We ran r2SCAN+rVV10 on AgCdSb in #216 and found that its ΔEf is 0.01 eV per atom.
When BaIn2Te4 in #97 is calculated with r2SCAN+rVV10, the ΔEf is -0.95 eV per atom.
We ran r2SCAN+rVV10 on lithium hexafluoroarsenate(V) in #148 and found that its ΔEf is -2.63 eV per atom.
We ran r²SCAN on CrNi6Zn in #123 and found that its ΔEf is -0.06 eV per atom.
We ran r2SCAN+rVV10 on Rb4Au6Se3S2 in #157 and found that its ΔEf is -0.68 eV per atom.
When Ca8Cr7AsF40 in #2 is calculated with r2SCAN+U, the ΔEf is -3.48 eV per atom.
When Ag8Hg16In7ZrSe32 in #1 is calculated with r2SCAN+rVV10, the ΔEf is -0.36 eV per atom.
When Hf2Ir in Pnma (no spin) is calculated with r²SCAN, the ΔEf is -0.81 eV per atom.
We ran r2SCANh on Ag8ScGa7O16 in C2/m and found that its ΔEf is -1.55 eV per atom.
We ran r²SCAN on BaGe2P2 in P42mc and found that its ΔEf is -0.63 eV per atom.
We ran r²SCAN on Ni12Pt2Si7 in P-6 and found that its ΔEf is -0.54 eV per atom.
We ran r2SCAN+rVV10 on chalcopyrite silver selenogallate (no spin) and found that its ΔEf is -0.52 eV per atom. As measured, AgGaSe2 (I-42d) has a formation enthalpy of -239.4 kJ/mol (298 K, EMF).
When TaMo3B2C2 in #38 is calculated with r²SCAN, the ΔEf is -0.47 eV per atom.
We ran r²SCAN on cesium vanadium trioxide in #57 and found that its ΔEf is -2.57 eV per atom.
We ran optB86b-vdW on silicon(II) sulfide in #36 and found that its ΔEf is -0.44 eV per atom.
When calcium manganese oxide in #148 is calculated with r²SCAN, the ΔEf is -2.57 eV per atom. In experiments on CaMnO3 (Pnma), the formation enthalpy is -1238 kJ/mol (powder).
We ran GGA-PBEsol on Y2AuGe in Amm2 and found that its ΔEf is -0.93 eV per atom.
When Sc2GeTe in R-3m is calculated with r2SCAN+rVV10, the ΔEf is -1.20 eV per atom.
We ran optB86b-vdW on KTl in #194 and found that its ΔEf is -0.10 eV per atom. When KTl (Cmce) is measured, the formation enthalpy is -13.5 kcal/mol (298 K).
When ε1-tricopper germanide is calculated with r²SCAN, the ΔEf is 0.01 eV per atom.
When Ag2NiGeO4 in P2/m is calculated with r2SCAN+U, the ΔEf is -1.17 eV per atom.
When bismuth magnesium titanate in #146 is calculated with HSE06, the ΔEf is -2.08 eV per atom.
We ran r2SCAN+U on RbK2CrO4 in #42 and found that its ΔEf is -1.96 eV per atom.
We ran r²SCAN on Y2Ge3O9 in P63/m and found that its ΔEf is -2.53 eV per atom.
When sodium iron double tungstate in #13 is calculated with r2SCAN+U, the ΔEf is -2.15 eV per atom.
When famatinite Cu3SbS4 in #121 is calculated with GGA-PBEsol, the ΔEf is -0.26 eV per atom. Experimentally, it has a formation enthalpy of -248 kJ/mol (powder, 298 K, EMF).
We ran r²SCAN on MgCdO2 in P3m1 and found that its ΔEf is -1.97 eV per atom.
When Ti3Tc2Cd in #123 is calculated with r²SCAN, the ΔEf is -0.42 eV per atom.
When La4BrCl3 in R-3m is calculated with r2SCAN+rVV10, the ΔEf is -1.83 eV per atom.
When Zr3BiN in #63 is calculated with r²SCAN, the ΔEf is -1.01 eV per atom.
When Sc3MgC in Pm-3m is calculated with r²SCAN, the ΔEf is -0.40 eV per atom.
When PdSnAs in #14 is calculated with r2SCAN+rVV10, the ΔEf is -0.36 eV per atom.